{"compound": "RbGeBr2I", "space_group": "P4/mmm", "system": "at 2 gigapascals", "method": "WC", "remark": "doubtful: the gap is so narrow that the bands may be crossed or inverted", "calculated energy band gap [eV]": 0.08}
{"compound": "SnNbS4", "space_group": "P3m1", "method": "PBE+D3(BJ)", "formation energy [eV per atom]": -0.78}
{"compound": "CuPt-ordered GaAlAs2", "method": "DFT-PBE", "calculated min. direct gap [eV]": 0.672}
{"compound": "LaCoAl4", "space_group": "Pmma", "system": "-0.8% uniaxial strain along [001]", "method": "DFT-PBEsol", "lattice constant a [Å]": 7.638, "b-axis lattice constant [Å]": 4.034, "c-axis length [Å]": 6.869, "calculated density [g/cm³]": 4.798, "average nearest-neighbor distance ⟨dNN⟩ [Å]": 2.531, "smallest first-neighbour distance of cobalt [Å]": 2.291, "observed": "LaCoAl4 (Pmma): a = 7.701, b = 4.082, c = 7.023 Å (diffraction, on the paper's own axes); unstrained LaCoAl4 (orthorhombic, Pmma): density = 4.61 g/cm³"}
{"compound": "Hf2N", "space_group": "P42/mnm", "system": "+2% biaxial strain in the (001) plane, other dimensions held", "method": "DFT-PBEsol", "average nearest-neighbor distance ⟨dNN⟩ [Å]": 2.237, "smallest first-neighbour distance of hafnium [Å]": 2.237, "longest Hf bond length in the first coordination shell [Å]": 2.262}
{"compound": "Sn4Pb4C5Ge3", "space_group": "P3m1", "method": "DFT (LDA)", "remark": "doubtful: it includes the strain energy of another functional's geometry", "formation energy [eV per atom]": 0.95}
{"compound": "PbSiCTe", "space_group": "R3m", "system": "at 1 GPa", "method": "r²SCAN+rVV10", "lattice constant a [Å]": 3.784, "c-axis length [Å]": 24.73, "calculated density [g/cm³]": 6.090, "average nearest-neighbor distance ⟨dNN⟩ [Å]": 2.124, "smallest first-neighbour distance of lead [Å]": 2.414, "longest Pb bond length in the first coordination shell [Å]": 2.414}
{"compound": "TaNbSe8", "space_group": "P422", "method": "MACE-MPA-0 (machine-learned potential)", "remark": "without LO-TO splitting", "maximum zone-center phonon frequency (no LO-TO splitting) [cm-1]": 214}
{"compound": "Na2CoAlO4", "space_group": "C2/m", "method": "DFT-PBEsol", "atomic volume [Å³ per atom]": 9.4}
{"compound": "K2Be2AsP", "space_group": "P-6m2", "method": "DFT-PBE", "hole effective mass mh* harmonically averaged over directions [m₀]": 0.377}
{"compound": "LuTa3O9", "space_group": "P21/m", "system": "-2.25% biaxial strain in the (100) plane, other dimensions held", "method": "HSE06@PBE", "calculated min. direct gap [eV]": 5.594}
{"compound": "AgCuNi2O4", "space_group": "P63/mmc", "method": "PBE+U", "formation energy [eV per atom]": -0.91}
{"compound": "IrPtNi6Si8", "space_group": "Pm", "method": "DFT (LDA)", "remark": "doubtful: it includes the strain energy of another functional's geometry", "formation energy [eV per atom]": -0.62}
{"compound": "Sn4S2SeTe", "space_group": "I-4m2", "method": "DFT-PBE", "atomic volume [Å³ per atom]": 27.9}
{"compound": "zinc-blende gallium antimonide", "space_group": "F-43m", "system": "ε_biax = +1.6% in the (110) plane", "method": "PBE+D4", "remark": "doubtful: the pseudopotential, basis or grid may have caused an error", "lowest optical phonon frequency at Γ (imaginary shown as negative) [cm-1]": 220.2}
{"compound": "chromium(III) chloride", "system": "ultrathin sheet, biaxially strained in plane by +2%", "method": "hybrid DFT (HSE06)", "IP [eV]": 8.47}
{"compound": "lutetium monosulfide", "space_group": "P63/mmc", "method": "DFT-PBE", "bulk modulus B0 [GPa]": 100}
{"compound": "silicon diselenide", "space_group": "P3121", "method": "PBE0", "calculated energy band gap [eV]": 3.04, "observed": "SiSe2 (phase not stated): band gap = 2.4 eV"}
{"compound": "rhombohedral antimony", "space_group": "R-3m", "system": "ε_biax = +1.2% in the (0001) plane", "method": "PBE+D3", "lowest optical phonon frequency at Γ (imaginary shown as negative) [cm-1]": 94.47}
{"compound": "InGa6Sb7", "space_group": "R3m", "system": "-1% uniaxial strain parallel to [11-20]", "method": "PET-OMAD-S (machine-learned potential)", "atomic volume [Å³ per atom]": 29.2}
{"compound": "SnSi2O6", "space_group": "C222", "method": "DFT-PBE", "remark": "doubtful: it includes the strain energy of another functional's geometry", "formation energy [eV per atom]": -2.14}
{"compound": "YAlN2", "space_group": "P3m1", "method": "hybrid DFT (HSE06)", "calculated energy band gap [eV]": 2.92}
{"compound": "PbF2", "space_group": "Fm-3m", "method": "LAK", "atomic volume [Å³ per atom]": 17.8, "observed": "volume = 18.02 Å³/atom (diffraction)"}
{"compound": "Ga2TeSe", "space_group": "P3m1", "method": "r²SCAN+D3(BJ)", "formation energy [eV per atom]": -0.52}